{"formula": "rhombohedral TiBaO3", "xc": "PBEsol+U", "volume [Å^3/atom]": 12.7, "experimental value": "volume 12.83 Å³/atom (diffraction)"}
{"formula": "HfNb2N3", "sg": "P-3m1", "xc": "PBE", "volume [Å^3/atom]": 11.1}
{"formula": "SiGe7", "sg": "P-43m", "case": "(110)-plane biaxial strain: -2%", "xc": "MACE-MPA-0 (machine-learned potential)", "volume [Å^3/atom]": 22.3}
{"formula": "half-Heusler SnNiHf", "xc": "LDA", "volume [Å^3/atom]": 18.0, "experimental value": "volume 18.77 Å³/atom (diffraction)"}